## YSi₂ (P6/mmm)
rev-vdW-DF2 results
volume: 19.0 Å³/atom
lab value: volume = 17.53 Å³/atom (diffraction)

## B2 GaNi (Pm3̄m)
PET-OMat (a learned potential that was trained on PBE), at its own relaxed structure and not DFT's results
volume: 12.3 Å³/atom
lab value: volume = 12.02 Å³/atom (diffraction)

## CaAl₂Si₂O₇(OH)₂·H₂O (Cmcm)
rev-vdW-DF2 results
volume: 9.0 Å³/atom
lab value: volume = 8.88 Å³/atom (295 K, diffraction)

## cubic perovskite NbKO₃
DFT-PBEsol results
volume: 12.7 Å³/atom
lab value: NbKO3 (P4mm): volume = 12.98 Å³/atom (diffraction)

## MnFe₂Si (Fm3̄m)
optB88-vdW results
volume: 10.9 Å³/atom
lab value: volume = 10.92 Å³/atom (diffraction)

## NbAgO₃ (Pbcm)
PBE0 results
volume: 12.2 Å³/atom
lab value: volume = 12.15 Å³/atom (292 K, diffraction)

## beta-NaBH₄ (P4₂/nmc)
r2SCAN+rVV10 results
volume: 8.7 Å³/atom

## Sn₂Mn (I4/mcm)
BLYP results
volume: 22.4 Å³/atom
lab value: volume = 20.13 Å³/atom (diffraction)

## Na (Im3̄m)
DFT-r2SCAN results
volume: 37.5 Å³/atom
lab value: volume = 39.49 Å³/atom (293 K, diffraction)

## spinel Co₃O₄
HSEsol results
volume: 9.1 Å³/atom
lab value: volume = 9.43 Å³/atom (296 K, diffraction)

## γ-Ni₃₁Si₁₂
BLYP results
volume: 11.6 Å³/atom
lab value: volume = 11.01 Å³/atom (diffraction)

## monoclinic NaSbS₂
HSEsol results
volume: 23.5 Å³/atom
lab value: NaSbS2 (P-1): volume = 23.95 Å³/atom (diffraction)

## delafossite CuFeO2 (R-3m)
PBE+D3 results
volume: 11.3 Å³/atom
lab value: volume = 11.41 Å³/atom (diffraction)

## rutile RuO₂
DFT-PBEsol results
volume: 10.3 Å³/atom
lab value: volume = 10.45 Å³/atom (diffraction)

## NbMn2 (P63/mmc)
PET-OMat (a learned potential that was trained on PBE), at its own relaxed structure and not DFT's results
volume: 13.2 Å³/atom

## Cu₂BaGeS₄ (P3₁21)
HSEsol results
volume: 21.1 Å³/atom
lab value: Cu2BaGeS4 (P31): volume = 21.65 Å³/atom (diffraction)

## YGa (Cmcm)
revPBE results
volume: 24.6 Å³/atom
lab value: volume = 23.79 Å³/atom (diffraction)

## LaOs4Sb12 (Im-3)
LAK results
volume: 25.3 Å³/atom

## orthorhombic OsB2 (Pmmn)
optB86b-vdW results
volume: 9.2 Å³/atom
lab value: volume = 9.18 Å³/atom (diffraction)

## B2 NiTi
rVV10 results
volume: 13.8 Å³/atom
lab value: NiTi (P21/m): volume = 13.68 Å³/atom (diffraction)

## Zn₃As₂ (P4₂/nmc)
revTPSS results
volume: 19.9 Å³/atom
lab value: volume = 20.33 Å³/atom (diffraction)

## FeB-type LaSi
BEEF-vdW results
volume: 25.6 Å³/atom
lab value: volume = 25.16 Å³/atom (diffraction)

## Os₄CeP₁₂ (Im3̄)
DFT-r2SCAN results
volume: 15.6 Å³/atom

## AlB2-type YB₂ (P6/mmm)
DFT-HSE06 results
volume: 12.0 Å³/atom
lab value: volume = 12.12 Å³/atom (diffraction)